Volume: theory against experiment

Na5H7Se4O18 (P-1)
- calculated, PBEsol: 11.9 Å³/atom
- calculated, PET-OMat-S+D3(BJ) (machine-learned potential): 11.91 Å³/atom
- calculated, r²SCAN: 11.75 Å³/atom
- experiment: 11.94 Å³/atom (diffraction)

ScV2Al20 (Fd-3m)
- calculated, r²SCAN: 15.97 Å³/atom
- calculated, BEEF-vdW: 16.25 Å³/atom
- experiment: 16.56 Å³/atom (diffraction)

CaC2O4N4H6 (P21/c)
- calculated, r2SCAN+rVV10: 9.45 Å³/atom
- experiment: 9.76 Å³/atom (diffraction)

Nb5Pd4P4 (I4/m)
- calculated, PBEsol: 14.69 Å³/atom
- calculated, PBE: 15.21 Å³/atom
- calculated, r²SCAN: 15.02 Å³/atom
- experiment: 14.86 Å³/atom (295 K, diffraction)